When Ba1 Po2 Ra1 Te2 [C2, #5] is calculated with r2SCAN+rVV10, the volume per atom is 41.5 Å³/atom. When Eu2Bi2Te2S3 [P-3m1] is calculated with r2SCAN+rVV10, the calculated bandgap energy is 0.00 eV. When Ge1 O5 Os1 Sr1 [C2/c, #15] is calculated with r2SCAN, the maximum local magnetic moment is 0.61 μ_B, the saturation magnetic polarisation Js is 0.00 T and the energy advantage of parallel spin alignment over the best alternative arrangement is -96.3 meV per magnetic atom. We ran r2SCAN+U on BaMnIrO6 [P-31c] and found that its maximum local magnetic moment is 2.59 μ_B and its saturation magnetic polarisation Js is 0.00 T. We ran r2SCAN+rVV10 on strontium zinc oxide [Pnma, #62] and found that its G is 55 GPa and its Young's modulus E is 141 GPa. We ran r2SCAN on Ti4NbOs2Cu [P4/mmm] and found that its calculated bandgap energy is 0.00 eV. We ran PBE on half-Heusler MnPdTe and found that its ρ_calc is 7.58 g cm⁻³, its energy relative to competing phases is 86 meV atom⁻¹, its E_coh is 3.53 eV/atom and its electronic DOS g(EF) is 0.06 per eV per atom. When alpha-bismuth(III) oxide is calculated with PBE, the volume per atom is 16.7 Å³/atom. Experiment gives it a volume of 16.51 Å³/atom (diffraction). When CrB3S6 [R-3] is calculated with r2SCAN, the volume per atom is 20.2 Å³/atom. We ran r2SCAN on SiOBr2 [I-4] and found that its ρ_calc is 2.70 g cm⁻³, its energy relative to competing phases is 34 meV atom⁻¹ and its E_coh is 4.22 eV/atom. We ran HSE06 on Au1 P1 Si1 [R3m, #160] and found that its calculated bandgap energy is 1.39 eV. We ran PBE on I1 Lu1 Na2 O6 [R3, #146] and found that its ρ_calc is 5.26 g cm⁻³, its energy relative to competing phases is 8 meV atom⁻¹ and its E_coh is 4.25 eV/atom.